CrOF, 2D slab by PBEsol (remark: without LO-TO splitting) => highest phonon wavenumber at q = 0 (without LO–TO splitting) 619 cm⁻¹
Na2TaNbP4 (C2/m) by PET-OMat-S (machine-learned potential) (remark: without LO-TO splitting) => highest phonon wavenumber at q = 0 (without LO–TO splitting) 332 cm⁻¹
Hf3TiAlSi3 (No. 6) by PET-OMAD-S (machine-learned potential) (remark: without LO-TO splitting) => highest phonon wavenumber at q = 0 (without LO–TO splitting) 433 cm⁻¹
Pb2SnTiO6 (No. 160) by PBE (remark: without LO-TO splitting) => highest phonon wavenumber at q = 0 (without LO–TO splitting) 739 cm⁻¹
WZ aluminium arsenide, +3% biaxial strain in (0001), no Poisson relaxation by PBEsol (remark: without LO-TO splitting) => highest phonon wavenumber at q = 0 (without LO–TO splitting) 338 cm⁻¹ [experimental value: unstrained AlAs (zinc blende, F-43m): highest zone-centre phonon 363 cm⁻¹ (Raman)]
SrZr3O6 (No. 155) by MACE-MPA-0 (machine-learned potential) (remark: without LO-TO splitting) => highest phonon wavenumber at q = 0 (without LO–TO splitting) 602 cm⁻¹
PbSi5N8 (No. 82) by PET-OMat-S (machine-learned potential) (remark: without LO-TO splitting) => highest phonon wavenumber at q = 0 (without LO–TO splitting) 983 cm⁻¹
Al2AsSb (No. 160), +2% [11-20] uniaxial strain by PBEsol (remark: without LO-TO splitting) => highest phonon wavenumber at q = 0 (without LO–TO splitting) 353 cm⁻¹
YAlN2 (P-4m2) by PBEsol (remark: without LO-TO splitting) => highest phonon wavenumber at q = 0 (without LO–TO splitting) 608 cm⁻¹
hcp platinum, (0001) in-plane biaxial strain of +4.5% by MACE-MPA-0 (machine-learned potential) (remark: without LO-TO splitting) => highest phonon wavenumber at q = 0 (without LO–TO splitting) 152 cm⁻¹
Mo2Te3S, 2D slab, biaxially strained in plane by +1.2% by SevenNet-0 (machine-learned potential) (remark: without LO-TO splitting) => highest phonon wavenumber at q = 0 (without LO–TO splitting) 299 cm⁻¹
ScCu2GaO4 (No. 164), (0001) in-plane biaxial strain of +1.5% by r2SCAN (remark: without LO-TO splitting) => highest phonon wavenumber at q = 0 (without LO–TO splitting) 748 cm⁻¹